Computed values

Compound, Symmetry, System, measured, Functional, Remark, Result
BaCaZr2O6, Amm2, -, -, DFT (PBE), doubtful, avg. 1NN shell distance (Ca site) 2.309 Å
zinc-blende GaN, F-43m, -, highest zone-centre phonon 552 cm⁻¹, PET-OMAD-S (machine-learned potential), without LO-TO splitting, highest phonon wavenumber at q = 0 (without LO–TO splitting) 530 cm⁻¹
Sc3GaAl2N6, Cm, on the lattice of Sc3InAl2N6, -, r2SCAN meta-GGA, doubtful, hole effective mass (harmonic mean over directions) 5.894 m_0
TiNbN2, R-3m, -, -, DFT (PBE), -, mean atomic volume 10 Å^3/atom
TiGeO4, Cmmm, +2% biaxial strain in the (100) plane, -, DFT (PBE), -, longest Ti–X distance (X = first-shell neighbor) 2.059 Å; strain along the (100) plane normal -0.788 %
KMnH3, Pm-3m, spins alternating (001) planes, -, DFT (PBE), -, maximum site-projected spin moment 4.042 μ_B
zinc-blende AlAs, F-43m, -, volume 22.67 Å³/atom (diffraction), PET-MAD-S 1.6 (machine-learned potential), -, mean atomic volume 23 Å^3/atom
ordered In0.5Ga0.5Te, I4/mcm, "+3.6% biaxial strain in the (001) plane, other dimensions held", -, DFT (PBEsol), without LO-TO splitting, highest phonon wavenumber at q = 0 (without LO–TO splitting) 216 cm⁻¹
Cs2AgScCl6, P4/mmm, -, -, DFT (PBEsol), -, mean atomic volume 28 Å^3/atom
ordered Mg0.5Zn0.5O, Cm, +1.2% uniaxial strain along [010], -, TPSS, -, CBM effective mass 0.26 m_0
GaAl2P3, P3m1, -, -, GW (G0W0@PBE), -, computed bandgap energy 2.2 eV
zinc-blende mercuric selenide, -, -, volume 27.98 Å³/atom (diffraction), DFT (PBEsol), -, mean atomic volume 29 Å^3/atom
RuRhAl2, Fm-3m, on the lattice of RuCoAl2, -, DFT (PBE), without LO-TO splitting, highest phonon wavenumber at q = 0 (without LO–TO splitting) 369 cm⁻¹
potassium hexachlorohafnate(IV) (K2HfCl6), Fm-3m, -, -, PET-OMat-S+D3(BJ) (machine-learned potential), -, polycrystalline longitudinal elastic wave velocity vl 2.866 km/s; aggregate shear-wave velocity VS 1.553 km/s; θD from elastic constants 171.1 K
ordered In0.5Ga0.5P, P-4m2, -, -, DFT (PBE), -, mean atomic volume 24 Å^3/atom
HFeSe2, Pnnm, -1% biaxial strain in the (001) plane, -, DFT (PBE), -, longest Fe–X distance (X = first-shell neighbor) 2.421 Å; strain along the (001) plane normal 0.646 %
ordered W0.5Mo0.5N, P-3m1, -, -, LDA (VWN), -, electronic DOS in a window of about ±0.2 eV centered on the Fermi energy 0.455 states/eV per atom; average band velocity magnitude at EF 7.215 10⁵ m/s
CaCu5-type lanthanum pentanickel, P6/mmm, -, -, r2SCAN meta-GGA, -, total magnetic moment per atom 0.3 Bohr magnetons per atom
Ga4Al2P3Sb3, P-4m2, +1.2% uniaxial strain along [110], -, HSE06@PBE, -, computed bandgap energy 0.8 eV
Na2Re2AsP, P4mm, "+3% biaxial strain in the (001) plane, other dimensions held", -, DFT (PBE), -, electronic DOS in a window of about ±0.2 eV centered on the Fermi energy 0.584 states/eV per atom; strain energy 20.98 meV/atom; average in-plane stress (tensile positive) 5.676 GPa
Cd2MnVO6, Cmcm, -, -, PBE+U, -, formation enthalpy -1.5 eV atom⁻¹
GeSi2, C2/c, -2.4% biaxial strain in the (001) plane, -, PET-OMAD-S (machine-learned potential), -, strain energy 14.46 meV/atom; average in-plane stress (tensile positive) -4.804 GPa
ordered Sn0.75Si0.25, P3m1, -2.25% uniaxial strain along [0001], -, DFT (PBEsol), -, cell parameter a 4.429 Å; c-axis length 7.140 Å; theoretical density 5.260 g cm⁻³; mean NN distance 2.645 Å; shortest Si–neighbor distance in the first coordination shell 2.582 Å; longest Si–X distance (X = first-shell neighbor) 2.662 Å
ordered HgSe0.75S0.25, P-43m, -, -, r2SCAN meta-GGA, -, theoretical density 7.726 g cm⁻³; mean NN distance 2.622 Å; cell parameter a 6.129 Å; average of the 4 shortest interatomic distances from the Hg site 2.655 Å
Ge2HfN4, Cc, +1.5% biaxial strain in the (100) plane, -, SevenNet-0 (machine-learned potential), -, mean atomic volume 12 Å^3/atom
Mn5FeAs4, Cmc2_1, -, -, DFT (PBE), -, formation enthalpy -0.1 eV atom⁻¹
Li2SrNb2O7, I4/mmm, -1% biaxial strain in the (001) plane, "unstrained Li2SrNb2O7 (I4/mmm): a = 3.958, c = 18.011 Å (diffraction)", DFT (PBE), -, cell parameter a 3.940 Å; c-axis length 18.59 Å; theoretical density 4.596 g cm⁻³; mean NN distance 2.041 Å; shortest Nb–neighbor distance in the first coordination shell 1.886 Å; longest Nb–X distance (X = first-shell neighbor) 2.132 Å
In5P3As2, Imm2, -, -, r2SCAN meta-GGA, -, hole effective mass (harmonic mean over directions) 0.110 m_0
scandium orthoaluminate (ScAlO3), Cm, -2.4% uniaxial strain along [100], -, rigid-ion Morse (force field), -, strain energy 2.944 meV/atom; axial stress under uniaxial loading (tensile positive) -3.745 GPa
Sr2Pd5Cd5, P-6m2, -, -, PET-OMAD-S (machine-learned potential), -, bulk modulus 81 GPa
CoCuAl2, P4/mmm, -, -, WC, -, formation enthalpy -0.4 eV atom⁻¹
CsBa2PCl2, P-6m2, -, -, GW (G0W0@PBE), -, computed lowest direct band-gap energy E_dir 2.128 eV